compound  symmetry  system  expt.  theory  theoretical smallest valence-to-conduction band gap at the same k-point [eV]
SnSSe  P2/m  -  -  PBEsol+D3(BJ)  0.908
Li2BiNbO6  R-3  -  -  GW (G0W0 from PBE)  2.529
PbBaZr2O6  P4/mmm  +2% uniaxial strain along [100], other dimensions held  -  DFT-HSE06  4.686
Mg2CdHgTe4  Cm  +1.5% biaxial strain in the (001) plane, other dimensions held  -  RPBE  0.929
GeSi2N4  Pm  -3% biaxial strain in the (100) plane, other dimensions held  -  HSE06@PBE  5.867
Cs2SeBr6  Fm-3m  -  -  SCAN  2.361
Mg3AsH3  Pm-3m  -  -  WC  2.204
LaLuO3  P21/m  -  LaLuO3 (perovskite, Pnma): optical gap = 5.6 eV  HSE06@PBE  6.066
NbSe2Br2  C2/m  +1.2% biaxial strain in the (001) plane  -  DFT-PBE  0.713
AlB3N4  C2/m  at 6 GPa  -  HSE06@PBE  3.452
rutile SnO2  P42/mnm  -  band gap = 3.5 eV (approximate)  PBE0@PBE  3.476
CdZn3Se4  Pmm2  +1.2% biaxial strain in the (100) plane  CdZn3Se4 (alloy, F-43m): band gap = 2.46 eV (film, 15 K, photoluminescence)  HSE06@PBE  1.637
NbS2Cl2  C2/m  -2.4% uniaxial strain along [100], other dimensions held  -  r²SCAN+D3(BJ)  1.690
Ba2SnTiO6  Amm2  -  -  DFT (LDA)  2.476
calcium carbonate  Pnma  +2% biaxial strain in the (010) plane  -  HSE06@PBE  6.848
zinc(II) selenide  F-43m  on the lattice of ZnS  unstrained ZnSe (wurtzite, P63mc): band gap = 2.8 eV  DFT-PBEsol  1.881